{"compound": "LiAgAl2Se4", "space_group": "I-4", "method": "LDA", "remark": "without LO-TO splitting", "maximum zone-center phonon frequency (no LO-TO splitting) [cm⁻¹]": 378}
{"compound": "trirutile zinc tantalate", "method": "SevenNet-0 (machine-learned potential)", "remark": "without LO-TO splitting", "maximum zone-center phonon frequency (no LO-TO splitting) [cm⁻¹]": 847}
{"compound": "GaAl₄N₅", "space_group": "Immm", "method": "r2SCAN", "remark": "without LO-TO splitting", "maximum zone-center phonon frequency (no LO-TO splitting) [cm⁻¹]": 801}
{"compound": "dihafnium sulfide", "space_group": "P6₃/mmc", "method": "optPBE-vdW", "remark": "without LO-TO splitting", "maximum zone-center phonon frequency (no LO-TO splitting) [cm⁻¹]": 306}
{"compound": "hexagonal cadmium telluride", "system": "-0.5% uniaxial strain along [0001]", "method": "bond-order (force field)", "remark": "without LO-TO splitting", "maximum zone-center phonon frequency (no LO-TO splitting) [cm⁻¹]": 185, "measured": "unstrained CdTe (F-43m): highest zone-centre phonon = 141 cm⁻¹ (Raman scattering)"}
{"compound": "Bi₂HfBa", "space_group": "R3̄m", "system": "+2% biaxial strain in the (0001) plane, other dimensions held", "method": "r2SCAN", "remark": "without LO-TO splitting", "maximum zone-center phonon frequency (no LO-TO splitting) [cm⁻¹]": 117}
{"compound": "Ti2HfZn", "space_group": "I4/mmm", "method": "PBEsol", "remark": "without LO-TO splitting", "maximum zone-center phonon frequency (no LO-TO splitting) [cm⁻¹]": 266}
{"compound": "YLaSeS", "space_group": "R3m", "method": "PET-MAD-S 1.6 (machine-learned potential)", "remark": "without LO-TO splitting", "maximum zone-center phonon frequency (no LO-TO splitting) [cm⁻¹]": 263}
{"compound": "ScGd₃O", "space_group": "Pm3̄m", "system": "+1.2% biaxial strain in the (001) plane", "method": "MACE-MPA-0 (machine-learned potential)", "remark": "not the ground state; without LO-TO splitting", "maximum zone-center phonon frequency (no LO-TO splitting) [cm⁻¹]": 324}
{"compound": "Al₃InAs₂Sb₂", "space_group": "R3m", "system": "+1.5% biaxial strain in the (0001) plane", "method": "PET-OMAD-S (machine-learned potential)", "remark": "without LO-TO splitting", "maximum zone-center phonon frequency (no LO-TO splitting) [cm⁻¹]": 345}
{"compound": "Zr₂SSeTe₂", "space_group": "P3m1", "system": "+1.6% uniaxial strain along [11-20]", "method": "rVV10", "remark": "without LO-TO splitting", "maximum zone-center phonon frequency (no LO-TO splitting) [cm⁻¹]": 290}
{"compound": "Al₂AgNaS₄", "space_group": "I4̄", "system": "+2% biaxial strain in the (001) plane, other dimensions held", "method": "HISS", "remark": "without LO-TO splitting", "maximum zone-center phonon frequency (no LO-TO splitting) [cm⁻¹]": 439}
{"compound": "MgO2", "space_group": "Pa-3", "system": "-1% biaxial strain in the (001) plane", "method": "PBEsol+D3(BJ)", "remark": "without LO-TO splitting", "maximum zone-center phonon frequency (no LO-TO splitting) [cm⁻¹]": 922}
{"compound": "AlGa₃SbAs₃", "space_group": "P3m1", "method": "HSE06", "remark": "without LO-TO splitting", "maximum zone-center phonon frequency (no LO-TO splitting) [cm⁻¹]": 364}
{"compound": "Ga₂Li₂S₃Se", "space_group": "C2", "method": "HSE06", "remark": "without LO-TO splitting", "maximum zone-center phonon frequency (no LO-TO splitting) [cm⁻¹]": 371}
{"compound": "VNbTaN₃", "space_group": "Amm2", "method": "PET-OMAD-S (machine-learned potential)", "remark": "without LO-TO splitting", "maximum zone-center phonon frequency (no LO-TO splitting) [cm⁻¹]": 612}
{"compound": "In₂Zn₂MgSe₆", "space_group": "P1", "system": "+1% biaxial strain in the (100) plane", "method": "r2SCAN", "remark": "without LO-TO splitting", "maximum zone-center phonon frequency (no LO-TO splitting) [cm⁻¹]": 309}
{"compound": "germyl chloride", "space_group": "Cmc2₁", "system": "at 6 GPa", "method": "HSE06+D3", "remark": "without LO-TO splitting", "maximum zone-center phonon frequency (no LO-TO splitting) [cm⁻¹]": 2309}
{"compound": "ZnN₆", "space_group": "P2₁/c", "system": "+0.5% biaxial strain in the (100) plane", "method": "r2SCAN+D3(BJ)", "remark": "doubtful: the differences between the cells may be largely numerical noise or rounding; without LO-TO splitting", "maximum zone-center phonon frequency (no LO-TO splitting) [cm⁻¹]": 2282}
{"compound": "Ni₂AgMo", "space_group": "I4̄m2", "method": "PBEsol", "remark": "without LO-TO splitting", "maximum zone-center phonon frequency (no LO-TO splitting) [cm⁻¹]": 259}
{"compound": "fluorite-type purple gold", "system": "-0.5% biaxial strain in the (111) plane", "method": "HSE06", "remark": "without LO-TO splitting", "maximum zone-center phonon frequency (no LO-TO splitting) [cm⁻¹]": 262}
{"compound": "Ga₂AgLiTe₄", "space_group": "I4̄", "system": "+2.4% uniaxial strain along [110]", "method": "PBEsol", "remark": "without LO-TO splitting", "maximum zone-center phonon frequency (no LO-TO splitting) [cm⁻¹]": 319}
{"compound": "Co₃Fe₂Mn", "space_group": "P4/mmm", "method": "PBEsol", "remark": "without LO-TO splitting", "maximum zone-center phonon frequency (no LO-TO splitting) [cm⁻¹]": 304}
{"compound": "molybdenum diarsenide", "space_group": "P6₃/mmc", "method": "HSE06", "remark": "without LO-TO splitting", "maximum zone-center phonon frequency (no LO-TO splitting) [cm⁻¹]": 387}